{"formula": "HfTi7MnB18", "sg": "P6mm", "xc": "DFT-r2SCAN", "shear modulus μ [GPa]": 253, "Young's modulus (Y) [GPa]": 570}
{"formula": "Bi2SiS5", "sg": "P-1", "xc": "r2SCAN+rVV10", "formation energy per atom [eV per atom]": -0.53}
{"formula": "BCMn3", "sg": "Cmcm, no. 63", "case": "double counting: fixed, bands: pbesol, kelvin: 600", "xc": "PBEsol+DMFT at 600 K with a fixed double counting", "magnetic-ion contribution to the states at the poorer edge of the DMFT gap (0 if there is no gap or a wide band sets it) [%]": 0.00}
{"formula": "CCoLu", "sg": "P21/c, no. 14", "case": "(210)-oriented surface, spin-restricted", "xc": "DFT-PBEsol", "surface energy σ [J/m^2]": 1.68}
{"formula": "In2NbO3", "sg": "P21, no. 4", "xc": "DFT-r2SCAN", "net spin moment [μB per atom]": 0.04}
{"formula": "Fe2Mg2Se5", "sg": "C2/m, no. 12", "xc": "DFT-r2SCAN", "formation energy per atom [eV per atom]": -0.75}
{"formula": "BaMg2O3", "sg": "Immm", "xc": "AFQMC on cohesion (with the RPA's size correction)", "AFQMC atomization energy per atom [eV per atom]": 5.12, "proportion of the cohesion energy arising from correlation effects [%]": 34}
{"formula": "DyFeO3", "sg": "R3c, no. 161", "xc": "DFT-HSE06", "remark": "4f levels left out", "calculated band gap [eV]": 3.97, "experiment": "DyFeO3 (Pnma): band gap 2.1 eV (nanostructure)"}